Calculated properties

| Crystal | Space group | System | Method | Remark | Result | experiment |
|---|---|---|---|---|---|---|
| Mg<sub>3</sub>Y<sub>4</sub>Co<sub>2</sub> | P2/m | uniaxial [100] strain of -0.75% | PBEsol | - | average volume per atom 23.0 A^3/atom | - |
| HfIr<sub>2</sub>VO<sub>8</sub> | C222 | - | SCAN | doubtful: it includes the strain energy of another functional's geometry | formation energy -1.88 eV per atom | - |
| Sc<sub>2</sub>Rh<sub>4</sub>ZnPb | R-3m | - | rev-vdW-DF2 | - | DOS within ~0.2 eV of E<sub>F</sub> 0.240 states/eV per atom | - |
| MnFe<sub>6</sub> | C2/m | uniaxial [010] strain of +3% | HSE06 | not the ground state; doubtful: it relaxed to a cell whose proportions differ from the given one's by over 8% | DOS within ~0.2 eV of E<sub>F</sub> 0.421 states/eV per atom; spin polarization near the Fermi level -47.65 %; largest local spin magnetic moment μ<sub>spin</sub> 3.997 μ_B; strain energy 8.380 meV/atom; σ<sub>uniaxial</sub> (tensile > 0) 4.887 GPa | - |
| Be<sub>2</sub>Zn<sub>3</sub>S<sub>5</sub> | R3m | uniaxial [0001] strain of +2.4% | PBEsol | - | strain energy 4.364 meV/atom; σ<sub>uniaxial</sub> (tensile > 0) 3.517 GPa | - |
| C<sub>4</sub>H<sub>14</sub>Cl<sub>2</sub>CoN<sub>2</sub>O<sub>6</sub> | P2<sub>1</sub>/c | - | PBEsol | - | computed band gap 0.48 eV | - |
| MgZnSSe | P6<sub>3</sub>mc | - | WC | - | average volume per atom 22.5 A^3/atom | - |
| Au<sub>2</sub>TiF<sub>6</sub> | P-31m | - | r2SCAN | without LO-TO splitting | ω<sub>max</sub>(Γ) 598 cm^-1 | - |
| Mn<sub>2</sub>FeAs | F-43m | - | PBEsol | - | DOS within ~0.2 eV of E<sub>F</sub> 0.779 states/eV per atom; mean Fermi speed 1.674 10⁵ m/s; spin polarization near the Fermi level 96.82 %; Voigt–Reuss–Hill shear modulus 89.71 GPa; Young's modulus (Voigt–Reuss–Hill average) 238.9 GPa; c<sub>11</sub> 307.3 GPa | - |
| BaZnCd<sub>6</sub> | P4/mmm | +2% biaxial strain in (110), no Poisson relaxation | LDA | - | DOS within ~0.2 eV of E<sub>F</sub> 0.452 states/eV per atom; strain energy 7.533 meV/atom; mean biaxial stress (tension positive) 2.400 GPa | - |
| PtSi2 | C2/m | - | PBEsol | - | computed band gap 0.00 eV | - |
| TaRh | P2<sub>1</sub>/m | - | HSE06 | - | average volume per atom 15.7 A^3/atom | - |
| Ti<sub>5</sub>Pt<sub>3</sub> | P-4m2 | - | EAM (force field) | without LO-TO splitting | ω<sub>max</sub>(Γ) 425 cm^-1 | - |
| Rb<sub>3</sub>MnFe<sub>2</sub>F<sub>9</sub> | P4/mmm | - | PBE+U | - | net magnetic moment μ 0.33 Bohr magnetons per atom | - |
| C2H2Cl4 | P21/c | at 0.5 GPa | HSE06+D3(BJ) | - | computed direct band gap 6.688 eV | - |
| K2PdHg2Cl8 | C2/m | +3% biaxial strain in the (100) plane | LDA | doubtful: it relaxed to a cell whose proportions differ from the given one's by over 8% | electron band mass 2.06 m_e | - |
| Cs<sub>2</sub>SiH<sub>6</sub> | Fm-3m | uniaxial [001] strain of +2% | PBEsol | - | computed band gap 2.24 eV | - |
| YAl2CNO | R-3m | - | mTASK | - | computed direct band gap 1.866 eV | - |
| Co<sub>2</sub>PtPd | P4/mmm | - | LDA | - | average volume per atom 12.5 A^3/atom | - |
| V<sub>3</sub>MoC<sub>4</sub> | I4/mmm | - | PBEsol | - | incompressibility 337 GPa | - |
| ZrGeO4 | I41/a | - | PBEsol | - | average volume per atom 10.4 A^3/atom | volume 10.41 Å³/atom (diffraction) |
| RuCu4Ni4 | I4/mmm | - | PBEsol | - | formation energy 0.14 eV per atom | - |
| HfWZr<sub>2</sub>C<sub>4</sub> | R-3m | - | r2SCAN | - | volumetric mass density 10.15 g/cc; mean nearest-neighbour distance 2.279 angstrom; cell parameter a 3.249 angstrom; length of lattice vector c 31.82 angstrom; mean distance d<sub>avg</sub> of the 6 nearest atoms from the Hf site 2.306 angstrom | - |
| Fe<sub>5</sub>Si<sub>7</sub> | I4mm | -3% biaxial strain in (001), no Poisson relaxation | SevenNet-l3i5 (machine-learned potential) | - | strain energy 33.15 meV/atom; mean biaxial stress (tension positive) -15.60 GPa | - |